Sc3CoAl3Ge2 (space group P-62m)
functional: WC
density of states within about 0.4 eV of the Fermi level: 0.366 states/eV per atom

Sc3InBN5 (space group Imm2)
functional: DFT (PBEsol)
hole mass (harmonic mean over directions): 0.673 m_e

LaSeF (space group R-3m)
functional: LDA (VWN)
computed band gap: 2.18 eV
observed: LaSeF (P4/nmm): band gap = 2.2 eV

ThCr2Si2-type LaCo₂P₂ (space group I4/mmm), pressurized to 6 GPa
functional: DFT (r2SCAN)
lattice constant a: 3.777 Å
lattice constant c: 10.66 Å
density: 6.958 g/cm³
mean distance to the nearest neighbour: 2.367 Å
observed: LaCo2P2 (tetragonal layered ThCr2Si2-type, I4/mmm) at ambient pressure: a = 3.814, c = 11.041 Å (powder, diffraction)